crystal; space group; case; observed; functional; result
Ag; Fm-3m; -; volume = 16.87 Å³/atom (diffraction); r2SCAN+SOC; atomic volume 17.3 Å3/atom
rock-salt zirconium nitride; Fm-3m, no. 225; +2.25% strain applied along the [001] axis; -; AM05; "average DOS within approximately ±0.2 eV of the Fermi level 0.334 states/eV per atom; avg. Fermi velocity vF 10.05 10⁵ m/s; E(ε) − E(0) 9.167 meV per atom; uniaxial stress (tension positive) 10.69 GPa"
BaSnZrNbO6; F-43m; -; -; SevenNet-l3i5 (machine-learned potential); ΔHf -2.53 eV atom⁻¹
sinoite (disilicon dinitride oxide); -; (001) biaxial strain, ε = +1%; -; GW (G0W0@PBE); calculated VBM–CBM gap 6.82 eV